Calculated properties

tetragonal Hf2TiN2O [I4/mmm, tetragonal]; SevenNet-l3i5 (machine-learned potential) (remark: without LO-TO splitting); highest optical phonon frequency at Γ 525 cm-1
Co3Ni2Cu3Al8 [Pmm2], at 20 GPa; GGA-PBEsol; atomic volume 10.8 A^3/atom
orthorhombic RuCoPtSi6 [Imm2, orthorhombic]; PET-OMat-S (machine-learned potential) (remark: doubtful: it relaxed to a cell whose proportions differ from the given one's by over 8%); atomic volume 14.5 A^3/atom
trigonal Hf2ZrSe6 [P-3m1, trigonal], under biaxial strain of +1.6% in the (0001) plane; HSE06@PBE; calculated direct band gap 1.927 eV
tetragonal MoGeSi [I4mm, tetragonal], under biaxial strain of +1.5% in the (001) plane; GGA-PBEsol (remark: doubtful); density of states N(E) averaged over approximately EF ± 0.2 eV 0.112 states/eV per atom
tetragonal SrPbRu2O6 [I-42m, tetragonal], under biaxial strain of -0.5% in the (001) plane; GGA-PBE; calculated energy gap 0.00 eV
Cd3ZnS2Se2 [Cm]; r²SCAN; atomic volume 25.6 A^3/atom
monoclinic Sn5O6 [P2_1/c, monoclinic], uniaxial ε_[001] = +3.6%, ε⊥ = 0; rev-vdW-DF2; conduction-band effective mass 0.73 m₀
monoclinic InGa3Al2N6 [Cm, monoclinic]; GGA-PBE; orientationally averaged effective hole mass (harmonic average) 0.634 m₀
monoclinic ordered CoNiSi0.75Ge0.25 [Pm, monoclinic]; GGA-PBE; formation energy -0.42 eV/atom
Al2NP [P3m1]; LDA; elastic modulus C44 54.28 GPa
cubic ordered Rb0.75Cs0.25Cl0.75I0.25 [Pm-3m, cubic]; LDA; atomic volume 37.5 A^3/atom
rhombohedral Pd6GeBi [R-3m, rhombohedral], under biaxial strain of -1.5% in the (0001) plane; r²SCAN; atomic volume 16.0 A^3/atom
L12-ordered Fe3Pt, under uniaxial strain of +1% in the [001] direction; GGA-PBEsol; volumetric mass density 12.19 g/cc; mean nearest-neighbor separation 2.583 angstrom; distance from platinum to the closest atom in its first coordination shell 2.583 angstrom; longest Pt bond length in the first coordination shell 2.601 angstrom; average transverse strain -0.385 %
AgCd2AlS4 [Pmn21]; MACE-MPA-0 (machine-learned potential); atomic volume 24.1 A^3/atom
MgZn4O5 [C2/m], +2.25% uniaxial strain along [001]; r2SCAN+D4; calculated direct band gap 2.379 eV [lab value: Zn0.8Mg0.2O (alloy, Fm-3m): smallest direct gap 4.73 eV (film, abstract says band gap)]
cubic Li2CdPb [Fm-3m, cubic]; r²SCAN; density of states N(E) averaged over approximately EF ± 0.2 eV 0.325 states/eV per atom; ⟨vF⟩ 10.47 10⁵ m/s; arithmetic mean of the Voigt and Reuss shear moduli 17.30 GPa; Hill-averaged Young's modulus 44.78 GPa; elastic modulus C11 43.46 GPa; elastic modulus C12 32.62 GPa
rhombohedral AlBN2 [R3m, rhombohedral]; LDA (remark: doubtful: it includes the strain energy of another functional's geometry); formation energy -1.30 eV/atom
hexagonal ordered Hf0.5Zr0.5N [P-6m2, hexagonal]; GGA-PBEsol; formation energy -2.13 eV/atom
orthorhombic Ru2P [Pnma, orthorhombic], under biaxial strain of -1% in the (001) plane; GGA-PBEsol; longest Ru bond length in the first coordination shell 2.444 angstrom; relative change in the (001) interplanar spacing 1.190 %
hexagonal W3ZrS4Se4 [P-6m2, hexagonal], under biaxial strain of +2.4% in the (0001) plane; PBE+D3(BJ); atomic volume 20.2 A^3/atom
hexagonal BiTeF [P6_3mc, hexagonal]; PET-MAD-S 1.6+D3(BJ) (machine-learned potential) (remark: without LO-TO splitting); highest optical phonon frequency at Γ 212 cm-1
monoclinic Hg3Cd4SeTe6 [Cm, monoclinic]; LAK (remark: doubtful: it includes the strain energy of another functional's geometry); formation energy -0.35 eV/atom
tetragonal LiZnSbS4 [I-4, tetragonal], 0.5 GPa; GGA-PBE; elastic modulus C33 39.50 GPa; elastic modulus C44 21.57 GPa; Poisson's ratio (Voigt–Reuss–Hill average) 0.279; polycrystalline longitudinal sound velocity 3.663 km/s; polycrystalline transverse sound velocity 2.028 km/s; elastic Debye temperature θD 233.0 K
MgLi [Pm-3m], on the lattice of MgAg; revPBE; calculated energy gap 0.00 eV
orthorhombic RuAg [Cmmm, orthorhombic], 9 GPa; GGA-PBEsol; unit-cell edge length a 2.731 angstrom; b 4.498 angstrom; lattice parameter c 4.719 angstrom; volumetric mass density 11.97 g/cc; mean nearest-neighbor separation 2.631 angstrom; distance from ruthenium to the closest atom in its first coordination shell 2.631 angstrom
rhombohedral VNiF [R3m, rhombohedral], under biaxial strain of -2.25% in the (0001) plane; LDA; density of states N(E) averaged over approximately EF ± 0.2 eV 0.934 states/eV per atom; ⟨vF⟩ 2.687 10⁵ m/s
TiTe2, two-dimensional crystal; LDA (remark: without LO-TO splitting); highest optical phonon frequency at Γ 280 cm-1
cubic MgW2 [Fd-3m, cubic]; PET-OMAD-S (machine-learned potential); wavenumber of the lowest-lying optical phonon at the Brillouin zone centre (negative if imaginary) 109.3 cm-1
tetragonal HfSn2O6 [I4/mmm, tetragonal]; GW (G₀W₀@PBEsol); calculated direct band gap 2.131 eV
MnFeCo2Ni4 [C2/m], -1.2% uniaxial strain along [001]; GGA-PBE; density of states N(E) averaged over approximately EF ± 0.2 eV 1.009 states/eV per atom; spin polarization near the Fermi level -11.29 %; maximum site-projected spin moment 2.796 Bohr magnetons
trigonal ordered CuIn0.5Al0.5O2 [P-3m1, trigonal]; PBE+D3; bulk modulus B0 141 GPa